Task: estimate the hybrid DFT (HSE06) result for Pb3Zn3V2TeO14 (P321) (remark: without LO-TO splitting).
Answer: highest optical phonon frequency at Γ 906 cm⁻¹

Q: What does DFT (r2SCAN) give for GaMg2N4Sb (Pmn21) (remark: without LO-TO splitting)?
A: The highest optical phonon frequency at Γ is 710 cm⁻¹.

Q: What does hybrid DFT (HSE06) give for LiSbO3 (Pnna) (remark: without LO-TO splitting)?
A: The highest optical phonon frequency at Γ is 802 cm⁻¹.

Q: What does r²SCANh give for Ba3WO6 (Fm-3m) (remark: without LO-TO splitting)?
A: The highest optical phonon frequency at Γ is 865 cm⁻¹.

Task: estimate the hybrid DFT (HSE06) result for CdCuGaS3 (C2221) (remark: without LO-TO splitting).
Answer: highest optical phonon frequency at Γ 355 cm⁻¹

Task: estimate the r²SCANh result for SbB3O6 (C2) (remark: without LO-TO splitting).
Answer: highest optical phonon frequency at Γ 1497 cm⁻¹

Task: estimate the hybrid DFT (HSE06) result for Ca2O4Sn (Cmce) (remark: without LO-TO splitting).
Answer: highest optical phonon frequency at Γ 759 cm⁻¹

Q: What does DFT-PBEsol give for sinoite (N2OSi2) (remark: without LO-TO splitting)?
A: The highest optical phonon frequency at Γ is 1051 cm⁻¹.

Task: estimate the PBE0 result for Al2Ca3O6 (R-3) (remark: without LO-TO splitting).
Answer: highest optical phonon frequency at Γ 909 cm⁻¹

Q: What does r²SCANh give for O4SiZr (I41/amd) (remark: without LO-TO splitting)?
A: The highest optical phonon frequency at Γ is 1024 cm⁻¹.
When it is measured, the highest zone-centre phonon is 1008 cm⁻¹ (zircon, tetragonal, Raman spectroscopy).

Q: What does r²SCANh give for AsBePSn (Cc) (remark: without LO-TO splitting)?
A: The highest optical phonon frequency at Γ is 564 cm⁻¹.

Task: estimate the r²SCANh result for As3Ca2PSi2 (C2) (remark: without LO-TO splitting).
Answer: highest optical phonon frequency at Γ 488 cm⁻¹

Q: What does r²SCANh give for Al2PSb (I-42d) (remark: without LO-TO splitting)?
A: The highest optical phonon frequency at Γ is 422 cm⁻¹.

Q: What does r²SCAN+rVV10 give for Ga2GeS (I-42d) (remark: without LO-TO splitting)?
A: The highest optical phonon frequency at Γ is 302 cm⁻¹.

Q: What does HSEsol give for Mg5STe4 (I-4m2) (remark: without LO-TO splitting)?
A: The highest optical phonon frequency at Γ is 319 cm⁻¹.

Q: What does hybrid DFT (HSE06) give for MgO6Sr2W (I4/m) (remark: without LO-TO splitting)?
A: The highest optical phonon frequency at Γ is 870 cm⁻¹.
Measurements on it find a highest zone-centre phonon of 857 cm⁻¹ (powder, Raman).